First-principles data

Li$_2$NiTiS$_4$ [P2/m], -2% [001] uniaxial strain by DFT-PBEsol → magnetic moment 0.10 Bohr magnetons per atom
L21 TiCo$_2$Mn, [110], [001] shear strain component = +2.4% by DFT-PBE → magnetic moment 1.24 Bohr magnetons per atom
Fe$_3$RhN [Pm$\bar{3}$m] by DFT (LDA) (remark: doubtful) → magnetic moment 1.34 Bohr magnetons per atom; vs experiment: net moment = 1.66 μB/atom (from the saturation magnetisation)
Ni [Fm$\bar{3}$m], AFM, alternating (111) planes by WC → magnetic moment 0.00 Bohr magnetons per atom; vs experiment: Ni (fcc, Fm-3m): saturation moment per atom = 0.6 μB
Co$_5$Ge$_3$C [P6$_3$/mcm] by DFT-PBE → magnetic moment 0.00 Bohr magnetons per atom
Pb$_2$CrO$_4$ [I4$_1$/acd] by PBE+U → magnetic moment 0.00 Bohr magnetons per atom
Mn3Ni2Si [Fd-3m], +1.5% biaxial strain in the (001) plane by DFT-PBEsol → magnetic moment 1.81 Bohr magnetons per atom
Re$_2$SeTe$_3$ [P3m1] by LAK → magnetic moment 0.33 Bohr magnetons per atom
CoPt$_2$Ni [Cmmm] by DFT-PBEsol → magnetic moment 0.86 Bohr magnetons per atom
CoGe [Pm$\bar{3}$m] by revPBE → magnetic moment 0.40 Bohr magnetons per atom
RbVCl$_3$ [P6$_3$/mmc], under biaxial strain of +0.75% in the (0001) plane by DFT-PBE → magnetic moment 0.60 Bohr magnetons per atom
CoRu [R$\bar{3}$m] by WC (remark: not the ground state; doubtful) → magnetic moment 0.28 Bohr magnetons per atom